First-principles data

[GGA-PBEsol] Na2Sb4O11 [R-3c], under biaxial strain of +2% in the (10-10) plane, other dimensions fixed: strain-induced change in total energy = 9.090 meV atom⁻¹, average of the two in-plane principal stresses (tension taken as positive) = 5.894 GPa
[r²SCAN] rock-salt CsF [Fm-3m]: volume = 27 Å³/atom; vs measured: volume = 27.11 Å³/atom (diffraction)
[GGA-PBE] Ga2AlP3 [C222], biaxially strained by +3% in the (010) plane: calculated min. direct gap = 1.357 eV
[GGA-PBE] zinc-blende CdS [F-43m]: volume = 26 Å³/atom; vs measured: volume = 24.81 Å³/atom (diffraction)
[GGA-PBE] ZrN [P63/mmc], -1.5% biaxial strain in the (0001) plane: perpendicular strain ε⊥ along the (0001) normal = 0.748 %
[LAK] HfPtSi [F-43m]: stiffness matrix element C44 = 89.02 GPa, Poisson's ratio (Hill) = 0.309, polycrystalline longitudinal sound velocity = 4.760 km/s, transverse acoustic velocity vT in polycrystalline form = 2.502 km/s, Debye temperature ΘD from the average sound velocity = 312.7 K
[LDA] HfTi2VO8 [P2]: net magnetic moment μ = 0.1 μB/atom
[SevenNet-l3i5+D3(BJ) (machine-learned potential)] BaSrTe2O6 [Pm], biaxially strained by +2% in the (001) plane: strain-induced change in total energy = 4.585 meV atom⁻¹, average of the two in-plane principal stresses (tension taken as positive) = 1.976 GPa
[GW (G0W0@PBE)] Ga2AlPAs2 [P3m1], biaxially strained by +1.5% in the (11-20) plane: calculated min. direct gap = 1.293 eV
[PBE+D3(BJ)] In6Te2Se3S [Cm], biaxially strained by -3% in the (010) plane: volume = 30 Å³/atom
[r²SCAN] PbCaZr2O6 [I-42m]: harmonic average of the effective mass of holes over crystal directions = 1.312 mₑ
[GGA-PBEsol] PbSiC2 [Pmm2]: density of states within about 0.2 eV of the Fermi energy = 0.303 states/eV per atom, average Fermi velocity = 7.916 10⁵ m/s
[r²SCAN] NaCl-type AlAs: bulk modulus B0 = 91 GPa; vs measured: AlAs (zincblende, F-43m): bulk modulus = 77 GPa
[PET-MAD-S 1.6 (machine-learned potential)] ZnCdW2O6 [R3], under 10 GPa pressure: volume = 11 Å³/atom
[GGA-PBEsol] ZrAl2 [Fd-3m]: formation energy = -0.5 eV/atom; vs measured: ZrAl2 (P63/mmc): formation enthalpy = -147 kJ/mol (298.15 K, value recommended from a review of earlier thermodynamic measurements)
[MACE-MPA-0 (machine-learned potential)] ScAlO3 [C2/m]: volume = 11 Å³/atom; vs measured: ScAlO3 (Pnma): volume = 9.30 Å³/atom (293 K, diffraction)
[rev-vdW-DF2] HfSSe [P-3m1], under 4 GPa pressure (remark: doubtful: so small a gap may close between the k-points): calculated bandgap = 0.0 eV
[LDA] NaFeO2 [R-3m], under uniaxial strain of -0.8% in the [0001] direction: volume = 9 Å³/atom; vs measured: unstrained NaFeO2 (Pna21): volume = 13.60 Å³/atom (diffraction)
[GGA-PBEsol] ZrO2 [P42/nmc], -0.5% biaxial strain in the (001) plane: static dielectric constant = 45; vs measured: unstrained ZrO2 (tetragonal, P42/nmc): static permittivity = 26 (ceramic, 298 K, at 100 kHz)
[LDA] FeZn13 [C2/m], biaxially strained by +2% in the (001) plane: net magnetic moment μ = 0.0 μB/atom
[GGA-PBE] TiTaSi4 [F222], -2.4% uniaxial strain along [100]: volume = 14 Å³/atom
[r²SCAN+rVV10] Cd2InP [Cmcm] (remark: doubtful: it includes the strain energy of another functional's geometry): formation energy = 0.1 eV/atom
[r²SCAN] Ruddlesden-Popper Sr2TiO4 [I4/mmm], under 2 GPa pressure: volume = 13 Å³/atom; vs measured: Sr2TiO4 (I4/mmm) at ambient pressure: volume = 13.58 Å³/atom (diffraction)
[GGA-PBEsol] CdZnO2 [P3m1], at 5 GPa: unit cell dimension a = 3.316 Å, cell parameter along the c axis = 5.601 Å, mass density = 6.534 g/cm3, average nearest-neighbor distance = 1.991 Å, shortest Zn–neighbor distance in the first coordination shell = 1.915 Å, distance from Zn to its farthest first-shell neighbor = 1.998 Å